Calculated properties

When FeRu2OsGeSi3 [P21] is calculated with r²SCAN, the enthalpy of formation is -0.37 eV per atom. We ran HSE06 on LiGaTi2N4 [I-4] and found that its calculated band gap is 3.11 eV. We ran r2SCAN+rVV10 on AlGe2Se [P-3m1] and found that its ρ_calc is 4.37 g/cc, its decomposition energy ΔE_d (compound minus competing phases) is 16 meV per atom and its cohesive energy is 4.07 eV per atom. When Al5O3N3 [Pmm2] is calculated with a fit to the RPA's screening (on r2SCAN's bands), the range-separation parameter is 1.36 Å⁻¹. When CaSiTe3 [R-3] is calculated with r2SCAN+rVV10, the cell volume per atom is 32.0 A^3/atom. When Na2BiCu4O8 [P2/c] is calculated with r²SCAN, the ρ_calc is 5.54 g/cc, the cohesive energy is 3.86 eV per atom and the DOS at the Fermi level is 0.143 per eV per atom. When a nitrogen dopant on an oxygen site (N_{O}) in TaOBr3 [P42/mnm] is calculated with the study of a defect (r2SCAN+rVV10, against HSE06's band edges), the defect formation enthalpy at mid-gap E_F under the growth conditions most favourable to the defect is 2.17 eV. We ran r²SCAN on PaCo4B [P6/mmm] and found that its enthalpy of formation is -0.26 eV per atom. When Cu16Ta3Nb12WO48 [Cm] is calculated with r²SCAN, the ρ_calc is 5.49 g/cc and the cohesive energy is 5.98 eV per atom. When Na2SbAsTe4 [P2/m] is calculated with r2SCAN+rVV10, the enthalpy of formation is -0.46 eV per atom. We ran r²SCAN on the (100) surface of Zr2Ru5Ga2 [Cmcm] and found that its E_surf is 2.04 J/m². We ran a hydrogen-like model (on r2SCAN+rVV10's band mass) on a potassium vacancy defect (Vac_{K}) in K2MgZnAs2 [Ibam] (remark: a hydrogen-like estimate) and found that its acceptor charge transition level referenced to the VBM is 0.07 eV and its energy separation between the deepest defect level and the nearest band edge is 0.07 eV. When Mn2Si3 [P-4c2] is calculated with r²SCAN, the enthalpy of formation is -0.11 eV per atom. When a neutral selenium vacancy defect (Vac_{Se}) in Sr3LaAsTe2Se [R3m] (Se-rich chemical potentials) is calculated with r2SCAN+rVV10, the formation energy is 5.22 eV. When Ba2NiGe2 [C2/m] is calculated with r²SCAN, the net magnetization is 0.00 μB/atom. In the lab, Bi4O7 (P-1) shows a band gap of 1.89 eV (optical gap quoted from earlier work). We ran DD-r2SCANH with spin-orbit coupling on Bi4O7 [P-1] and found that its calculated band gap is 2.74 eV. We ran r²SCAN on LiCaMgPd13Si2 [P4mm] (remark: the magnetic order is undecided) and found that its net magnetization is 0.00 μB/atom. When Ba5In3HfTa3O18 [P2/m] is calculated with r²SCAN, the K_0 is 163 GPa. We ran r2SCAN+rVV10 on LiP3 [Cmcm] and found that its net magnetization is 0.00 μB/atom. We ran r2SCAN+rVV10 on Bi2O3(SeO4) [P21/c] and found that its enthalpy of formation is -0.88 eV per atom. We ran r²SCAN on the (101) surface plane of zircon-type TaBO4 and found that its E_surf is 1.00 J/m². When Mg10ZnO10(OH)F [R-3m] is calculated with r2SCAN+rVV10, the cell volume per atom is 9.2 A^3/atom. We ran r²SCAN on Sc3Ti6C8 [P-31m] (remark: the magnetic order is undecided) and found that its site magnetic moment (max.) is 0.10 Bohr magnetons, its μ_0M is 0.05 T and its absolute value of the spin polarization at E_F is 0.00 %. We ran HSE06 on Ga(OH)2F [C2] and found that its calculated band gap is 5.89 eV. Measurements on BiB3O6 (monoclinic, C2) find an electronic permittivity of 2.9 (single crystal, along b, 300 K, polarized IR reflectivity). When BiB3O6 [Pca21] is calculated with r²SCAN, the optical dielectric constant calculated with r2SCAN is 4.17. We ran RPBE on the (102) surface plane of LaPdAsO [P4/nmm] (slab: large) and found that its E_ads of CO (RPBE) is -0.36 eV. When Cu24Al7Sn [Pm-3m] is calculated with r²SCAN, the net magnetization is 0.00 μB/atom. When CaSc2O4 [Pnma] is calculated with G₀W₀@r2SCAN, the calculated G₀W₀ gap is 6.09 eV. We ran r²SCAN on the (110) surface plane of CaGaN [P4/nmm] and found that its E_surf is 0.63 J/m². We ran r²SCAN on AgGe20O36 [P-1] and found that its Wulff-averaged surface energy is 0.58 J/m², its percentage of total facet area from the dominant form in the equilibrium morphology is 60 %, its flatness of the equilibrium crystal habit is 2.8, its Wulff shape elongation is 1.19, its sphericity of the equilibrium crystal shape is 0.70 and its energy of formation for a particle 5 nanometres in size is -1.615 eV per atom. We ran r2SCAN+rVV10 on Mg2GaAlAs2Te2 [Pm] and found that its net magnetization is 0.00 μB/atom. We ran HSE06 on ScPaS4 [C2/m] and found that its calculated direct band gap is 2.35 eV and its calculated band gap including spin-orbit coupling is 2.24 eV.